Computed values

Sr₂Pd₂Mn₂SiGe₃ (C2) by optB86b-vdW => calculated band gap 0.0 eV
MgSc₂GeO₆ (R3̄), on the lattice of MgY2GeO6 by GW (G0W0@HSE06) => calculated band gap 7.0 eV
strontium calcium sulfide (SrCa₂S₃) (P3̄m1) by DD-RSH-CAM => calculated band gap 4.0 eV
Au-Ag compound Au₃Ag₂ (C2/m), at 4 GPa by HSE06 hybrid DFT => calculated band gap 0.0 eV
calcium ferrite-type strontium indate, -1.2% uniaxial strain along [001] by DD-r²SCANH => calculated band gap 4.5 eV; vs measured: unstrained SrIn2O4 (tunnel structure, Pnma): band gap 3.6 eV
yttrium bismuth oxide (YBiO₄) (C2/c) by M08-SO => calculated band gap 5.2 eV
Ca3N2 (P-3m1) by TPSSh => calculated band gap 2.4 eV; vs measured: Ca3N2 (α, anti-bixbyite, Ia-3): band gap 1.55 eV
In5GaAs2Sb4 (C2), +4.5% biaxial strain in the (001) plane, other dimensions held by r2SCAN meta-GGA => calculated band gap 0.0 eV
francium iron fluoride (FrFeF₆) (R3̄m) by HSE03 => calculated band gap 3.8 eV
alpha-lead monoxide, -3% uniaxial strain along [001] by r²SCAN+rVV10 => calculated band gap 1.4 eV; vs measured: unstrained PbO (α-PbO litharge, tetragonal, P4/nmm): band gap 1.92 eV
MnO (manganese monoxide) (R3m) by r2SCAN meta-GGA (remark: doubtful: the gap is so narrow that the bands may be crossed or inverted) => calculated band gap 0.1 eV; vs measured: MnO (Fm-3m): band gap 3.6 eV
KAuH3 (I4/mmm) by DD-r²SCANH => calculated band gap 3.4 eV
zinc gallium oxide (Zn₂Ga₂O₅) (R3m), +3% biaxial strain in the (10-10) plane by DD-r²SCANH+SOC => calculated band gap 3.7 eV
Cs₂Na₂Mg₄SbAs₃ (I4mm) by optPBE-vdW => calculated band gap 0.8 eV
Ba₄SeS₂Te (Pmmm) by DD-r²SCANH => calculated band gap 3.3 eV
W-Co-Pt compound WCoPt (Imm2), +2% uniaxial strain along [010] by HSE06 hybrid DFT => calculated band gap 0.0 eV